yttrium manganate in R-3c by PBE → enthalpy of formation -2.58 eV atom⁻¹
tungsten rhenium selenide WReSe4 in P-6m2 by LDA → density of states within about 0.2 eV of the Fermi energy 0.621 states/eV per atom, degree of spin polarisation around E_F 4.40 %, max. atomic spin moment m_s 0.152 Bohr magnetons
Mn3IrAl3Sn in P-6m2, -1.6% biaxial strain in the (0001) plane by PBE → a-axis length 5.299 Å, lattice parameter c 4.604 Å, theoretical density 8.257 g/cm^3, mean nearest-neighbor separation 2.617 Å, smallest first-neighbour distance of iridium 2.650 Å, distance from iridium to the furthest atom in its first coordination sphere 2.759 Å
tantalum germanide TaGe in F-43m by PBEsol → density of states within about 0.2 eV of the Fermi energy 0.821 states/eV per atom, avg. Fermi velocity v_F 3.802 10⁵ m/s
AlGa3P3As in Cm, +0.8% biaxial strain in the (001) plane by PBE+D4 → calculated E_gap 1.37 eV
Ir-Ni compound IrNi3 in Pmm2 by BLYP → magnetic moment 0.58 μ_B/atom
SnGe2Se3 in Cm by optB86b-vdW → calculated E_gap 0.33 eV
silicon(IV) selenide in Ibam by PBE+D3(BJ) (remark: without LO-TO splitting) → highest Γ-point phonon frequency 493 cm-1; vs experimental value: highest zone-centre phonon = 515 cm⁻¹ (bulk chain structure of edge-sharing tetrahedra, Raman)
CuHfTiBi3 in Pmm2 by PBEsol → volume 21.9 Å^3/atom
Ga5AlN6 in R3 by LDA → calculated lowest direct band-gap energy E_dir 2.096 eV
Cu in Fm-3m, +3% uniaxial strain along [111] by GFN1-xTB (tight binding) → volume 14.1 Å^3/atom; vs experimental value: unstrained Cu (Fm-3m): volume = 11.81 Å³/atom (diffraction)
sodium bismuth disulfide in R-3m, +0.75% biaxial strain in the (0001) plane by MACE-MPA-0 (machine-learned potential) → strain energy 0.777 meV/atom, average of the two in-plane principal stresses (tension taken as positive) 0.671 GPa
WC-type hafnium monosulfide in P-6m2 by revPBE → calculated E_gap 0.00 eV
NaHZnSiO4 in P212121, +2.25% biaxial strain in the (100) plane, other dimensions held by PET-OMAD-S (machine-learned potential) → strain energy 6.043 meV/atom, average of the two in-plane principal stresses (tension taken as positive) 3.550 GPa
cesium lead tin bromide Cs2PbSnBr6 in P4/mmm, P4/mmm order with 33% unlike pairs by r2SCAN → energy relative to the ordered Fm-3m structure 0.383 meV/atom
Ti3Bi in P63/mmc by PBEsol → theoretical density 8.123 g/cm^3, mean nearest-neighbor separation 2.851 Å, a-axis length 5.911 Å, lattice parameter c 4.764 Å, average distance from the Bi site to its 12 nearest neighbors 2.967 Å
Mn-Ni-Zn compound Mn4NiZn5 in Cmmm, +3% biaxial strain in the (001) plane by PBEsol → volume 12.6 Å^3/atom
ordered Ga0.5Al0.5P in R3m by PBE → single-crystal elastic constant C33 163.1 GPa, single-crystal elastic constant C44 43.42 GPa, Poisson's ratio ν_H in the Hill approximation 0.245, Vickers hardness (empirical model) 7.428 GPa, aggregate compressional wave velocity V_P 6.789 km/s, transverse sound velocity v_t of the polycrystalline aggregate 3.947 km/s
ScInAlN3 in P3m1 by LDA → electron effective mass 0.53 m_e
IrPt in R-3m by MACE-MPA-0 (machine-learned potential) (remark: without LO-TO splitting) → highest Γ-point phonon frequency 176 cm-1
ordered AuCl0.5Br0.5 in I4_1md by SevenNet-0+D3(BJ) (machine-learned potential) → volume 26.7 Å^3/atom
CaNiF5 in C2/c by PBE+U → enthalpy of formation -2.93 eV atom⁻¹
lithium metaarsenate in R-3c, +1.5% biaxial strain in the (0001) plane by SevenNet-0 (machine-learned potential) → volume 12.0 Å^3/atom; vs experimental value: unstrained LiAsO3 (R-3): volume = 9.48 Å³/atom (diffraction)
Hf2ZrNbO8 in Pmm2, -1% uniaxial strain along [100] by PBE (remark: doubtful) → density of states within about 0.4 eV of the Fermi energy 0.259 states/eV per atom
ordered In0.5Ga0.5Sb in P3m1, -3% uniaxial strain along [11-20] by PBEsol → calculated E_gap 0.00 eV; vs experimental value: unstrained In0.5Ga0.5Sb (alloy, F-43m): band gap = 0.34 eV
ScZn3C2 in P6/mmm by PBEsol (remark: doubtful) → density of states within about 0.2 eV of the Fermi energy 0.419 states/eV per atom
hafnium zirconium titanium oxide HfZr2TiO8 in Pmm2, at 10 GPa by SevenNet-l3i5+D3(BJ) (machine-learned potential) → volume 10.4 Å^3/atom
proustite silver orthothioarsenite by PBE → enthalpy of formation -0.11 eV atom⁻¹; vs experimental value: formation enthalpy = -121.4 kJ/mol, or -0.1797 eV/atom (powder, 298 K, EMF with solid electrolyte)
Ga4PN3 in P-43m by GFN1-xTB (tight binding) → volume 15.2 Å^3/atom
IrS2 in Pa-3 by PBE+D3(BJ) → volume 15.3 Å^3/atom; vs experimental value: IrS2 (Pnma): volume = 16.54 Å³/atom (diffraction)
rhombohedral tungsten(IV) sulfide by PBE+D3(BJ) → a-axis length 3.157 Å, lattice parameter c 18.11 Å, theoretical density 7.904 g/cm^3, mean nearest-neighbor separation 2.407 Å, smallest first-neighbour distance of sulfur 2.407 Å, distance from sulfur to the furthest atom in its first coordination sphere 2.408 Å; vs experimental value: a = 3.158, c = 18.49 Å (diffraction), density = 7.73 g/cm³ (3R)
MgZn5P in P4/mmm, on the lattice of MgPd5P by PBE → calculated E_gap 0.00 eV